When a film with its surfaces parallel to the (001) planes of Mg2ZnO3 (about 9 Å thick ({110} on the underlying cubic axes), with Ca for the outermost Mg) is calculated with DFT (PBE), the theoretical direct gap Eg,dir is 1.343 eV.
We ran r2SCAN+rVV10 on the (111) surface plane of antifluorite Rb2Se [Fm-3m] (13.8 Å film) and found that its theoretical direct gap Eg,dir is 2.305 eV.
When SnS2 [I-42d] is calculated with HSEsol, the theoretical direct gap Eg,dir is 2.608 eV. In experiments on SnS2 (CdI2 type (C6), P-3m1), the smallest direct gap is 2.88 eV (direct transition, optical absorption).
When a sheet of W2Se3Te [Pmc21] (2 layers) is calculated with PBE+D3(BJ), the theoretical direct gap Eg,dir is 1.065 eV.
When the (100) surface of PbSnSTe [Pmmn] (8.7 Å film) is calculated with DFT (PBEsol), the theoretical direct gap Eg,dir is 0.427 eV.
We ran HSE06@PBE on AlInGa4P4As2 [Cm] and found that its theoretical direct gap Eg,dir is 2.052 eV.
We ran HSE06 hybrid DFT on the (11-20) surface plane of HgCd2S2Se [P3m1] (8.5 Å film) and found that its theoretical direct gap Eg,dir is 2.031 eV.
When the (11-20) surface plane of Zn3S2Se [P3m1] (7.7 Å film) is calculated with GLLB-SC, the theoretical direct gap Eg,dir is 3.979 eV.
We ran PBE0 on the (11-20) surface plane of KYF4 [R-3m] (4.0 Å film) and found that its theoretical direct gap Eg,dir is 9.121 eV.
When the (100) surface plane of PbFCl-type YOCl (7.8 Å film) is calculated with PBE0@PBE, the theoretical direct gap Eg,dir is 6.866 eV.
We ran HSE06@PBE on a nanosheet of PbSe [Cmcm] (4 layers) and found that its theoretical direct gap Eg,dir is 1.341 eV. When bulk PbSe (rocksalt, Fm-3m) is measured, the smallest direct gap is 0.29 eV (300 K).
When the (100) surface plane of ZrTiO4 [Pmma] (5.8 Å film) is calculated with r2SCAN0, the theoretical direct gap Eg,dir is 5.249 eV. Experiment gives bulk ZrTiO4 (alloy, Pbcn) a band gap of 3.65 eV (diffuse reflectance at room temperature).